DFT results

Crystal & Symmetry & Method & Bulk modulus K [GPa] & expt. \\
\hline
B4 MgSe & - & GGA-PBEsol & 48 & MgSe (Fm-3m): bulk modulus = 62.8 GPa (powder, energy-dispersive X-ray diffraction under pressure) \\
rhombohedral Y$_2$VCu$_3$ & R$\bar{3}$m, no. 166 & PET-OMat-S (machine-learned potential) & 76 & - \\
tetragonal Ir$_5$Au & P4/mmm, no. 123 & SG4 & 336 & - \\
orthorhombic Cs$_2$PdSe$_2$ & Immm, no. 71 & GGA-PBEsol & 29 & - \\
Zr4Nb3 & I4/mmm & PET-OMat-S (machine-learned potential) & 100 & - \\
orthorhombic Fe$_3$PtNi$_2$ & Cmmm, no. 65 & EAM (force field) & 160 & - \\
orthorhombic PbSi$_2$Ge$_3$ & Imm2, no. 44 & PET-OMAD-S (machine-learned potential) & 59 & - \\
cubic TiTaW$_2$ & F$\bar{4}$3m, no. 216 & PET-OMAD-S (machine-learned potential) & 209 & - \\
rhombohedral YTiN$_2$ & R$\bar{3}$m, no. 166 & PET-MAD-S 1.6 (machine-learned potential) & 197 & - \\
hexagonal Mg$_2$PtZn & P6$_3$/mmc, no. 194 & SevenNet-0 (machine-learned potential) & 88 & - \\
CaRuNiO6 & P312 & MACE-MPA-0 (machine-learned potential) & 38 & - \\
SnSiO4 & Cmmm & PET-OMAD-S (machine-learned potential) & 238 & - \\